At the revTPSS level, α-InCl shows an atomic volume of 28.1 Å³/atom. In experiments on it, the volume is 29.56 Å³/atom (diffraction).
According to MACE-MPA-0 (a learned potential that was trained on PBE), at its own relaxed structure and not DFT's, 1T-SnSe2 has an enthalpy of formation of -0.36 eV atom⁻¹. Experimentally, it has a formation enthalpy of -121.34 kJ/mol, or -0.41919 eV/atom.
At the r2SCAN+D4 level, diamond-cubic Ge (space group Fd-3m) shows a B0 of 73 GPa. When it is measured, the bulk modulus is 75 GPa (4-coordinated).
At the r2SCAN-L level, HfAu (space group P4/nmm) shows a length of lattice vector a of 3.500 Å and a c of 6.386 Å. Experiment gives it a = 3.46 Å (TiCu type (B11)).
At the GGA-PBEsol level, BaTm2ZnO5 (space group Pnma) shows an atomic volume of 13.1 Å³/atom. Experiment gives it a volume of 13.57 Å³/atom (diffraction).
At the HSE06+D3 level, perovskite RbMnF3 (space group Pm-3m) shows a μ_spin(Mn) of 4.26 Bohr magnetons.
At the r2SCAN-L level, B1 ThC shows a length of lattice vector a of 5.360 Å. In experiments on ThC (Fm-3m), a = 5.34 Å (fcc).
According to HSE, K2ZnSn2Se6 (space group P4/ncc) has an atomic volume of 31.7 Å³/atom. As measured, K2ZnSn2Se6 (P4/ncc) has a volume of 29.55 Å³/atom (293 K, diffraction).
According to vdW-DF3-opt2, Ru2VGe (space group Fm-3m) has a length of lattice vector a of 5.986 Å.
At the r2SCAN+D4 level, rock-salt CaTe (space group Fm-3m) shows an isotropic shear modulus of 27.2 GPa, an E_iso of 66.9 GPa, a ν (polycrystalline) of 0.228, an elastic constant C11 of 94.5 GPa, an elastic constant C12 of 14.4 GPa and an elastic constant C13 of 14.4 GPa.
According to B3LYP, Lu5Sn3 (space group P6_3/mcm) has an atomic volume of 27.2 Å³/atom.
According to PBE+D3, As2O5 (space group P2_12_12_1) has an atomic volume of 12.5 Å³/atom. In experiments on it, the volume is 12.07 Å³/atom (diffraction).